{"compound": "Ca3PbS4", "space_group": "Pmmm", "system": "gap: HSE06, wavelength: 589, thickness: 500", "method": "r²SCAN with independent particles and HSE06's gap, at long wavelengths", "long-wavelength refractive index (IPA)": 2.48, "static birefringence Δn (IPA)": 0.212}
{"compound": "CaHf(BO3)2", "space_group": "R-3", "system": "gap: HSE06, wavelength: 589, thickness: 500", "method": "r²SCAN with independent particles and HSE06's gap, at long wavelengths", "long-wavelength refractive index (IPA)": 1.75, "static birefringence Δn (IPA)": 0.066}
{"compound": "orthorhombic dicalcium silicide", "space_group": "Pnma", "system": "gap: HSE06, wavelength: 589, thickness: 500", "method": "r²SCAN with independent particles and HSE06's gap, at long wavelengths", "long-wavelength refractive index (IPA)": 3.56, "static birefringence Δn (IPA)": 0.100, "experimental value": "Ca2Si (Pnma): refractive index = 3.53 (film, transmission and reflection spectra)"}
{"compound": "beta-magnesium molybdate", "space_group": "C2/m", "system": "gap: G0W0, wavelength: 589, thickness: 500", "method": "r²SCAN with independent particles and G0W0's gap, at long wavelengths", "long-wavelength refractive index (IPA)": 1.83, "static birefringence Δn (IPA)": 0.026, "experimental value": "refractive index = 1.82 (powder, at 589 nm, least principal value, grain immersion in white light)"}
{"compound": "LuAM", "space_group": "P21/c", "system": "gap: HSE06, wavelength: 589, thickness: 500", "method": "r²SCAN with independent particles and HSE06's gap, at long wavelengths", "long-wavelength refractive index (IPA)": 1.837, "static birefringence Δn (IPA)": 0.021}
{"compound": "In2Ti2O7", "space_group": "C2/m", "system": "gap: HSE06, wavelength: 589, thickness: 500", "method": "r²SCAN with independent particles and HSE06's gap, at long wavelengths", "long-wavelength refractive index (IPA)": 1.974, "static birefringence Δn (IPA)": 0.057}
{"compound": "TiO(SO4)", "space_group": "Pnma", "system": "gap: HSE06, wavelength: 589, thickness: 500", "method": "r²SCAN with independent particles and HSE06's gap, at long wavelengths", "long-wavelength refractive index (IPA)": 1.84, "static birefringence Δn (IPA)": 0.121}
{"compound": "MgZn7O8", "space_group": "P3m1", "system": "gap: HSE06, wavelength: 532, thickness: 500", "method": "r²SCAN with independent particles and HSE06's gap, at long wavelengths", "long-wavelength refractive index (IPA)": 1.89, "static birefringence Δn (IPA)": 0.007}
{"compound": "Na3LaO3", "space_group": "Pm-3m", "system": "gap: own, wavelength: 589, thickness: 500", "method": "r²SCAN with independent particles and r²SCANh's gap, at long wavelengths", "long-wavelength refractive index (IPA)": 1.79, "static birefringence Δn (IPA)": 0.000}
{"compound": "CuCr2O4", "space_group": "I41/amd", "system": "gap: HSE06, wavelength: 589, thickness: 30", "method": "r²SCAN+U with independent particles and HSE06's gap, at long wavelengths", "long-wavelength refractive index (IPA)": 2.37, "static birefringence Δn (IPA)": 0.039}
{"compound": "TiNb3O6", "space_group": "R-3", "system": "gap: HSE06, wavelength: 589, thickness: 500", "method": "r²SCAN with independent particles and HSE06's gap, at long wavelengths", "long-wavelength refractive index (IPA)": 3.043, "static birefringence Δn (IPA)": 0.169}
{"compound": "Bi2Te4O11", "space_group": "C2/c", "system": "gap: HSE06, wavelength: 589, thickness: 500", "method": "r²SCAN with independent particles and HSE06's gap, at long wavelengths", "long-wavelength refractive index (IPA)": 2.16, "static birefringence Δn (IPA)": 0.213, "experimental value": "Bi2Te4O11 (chekhovichite, P21): refractive index = 2.45 (at 589 nm, least principal value)"}